Mg4CuGa intermetallic in #97, pressurized to 6 GPa; WC; volume 17 Å³/atom
iridium magnesium silicide Ir4Mg3Si in #139; PET-MAD-S 1.6 (machine-learned potential); volume 14 Å³/atom
niobium ruthenium oxide NbRu3O8 in #12, pressurized to 20 GPa; PET-MAD-S 1.6 (machine-learned potential); volume 10 Å³/atom
TiRu8 intermetallic in #139; PET-MAD-S 1.6 (machine-learned potential); volume 14 Å³/atom
6H-silicon carbide, relaxed from P63mc polymorph 1; GFN1-xTB (tight binding); volume 11 Å³/atom [expt.: volume = 10.36 Å³/atom (6-layer polytype, diffraction)]
RbLi2BrCl2 in #71, ε_[010] = +1.6%, uniaxial; hybrid DFT (HSE06); volume 25 Å³/atom
C2H6O2S in Cmcm; r²SCAN+D3(BJ) (remark: doubtful: two programs disagree under rVV10); volume 9 Å³/atom [expt.: volume = 9.22 Å³/atom (4 K, diffraction)]
ordered In0.5Ga0.5Sb in #123, ε_[110] = +2%, uniaxial; DFT-PBEsol; volume 26 Å³/atom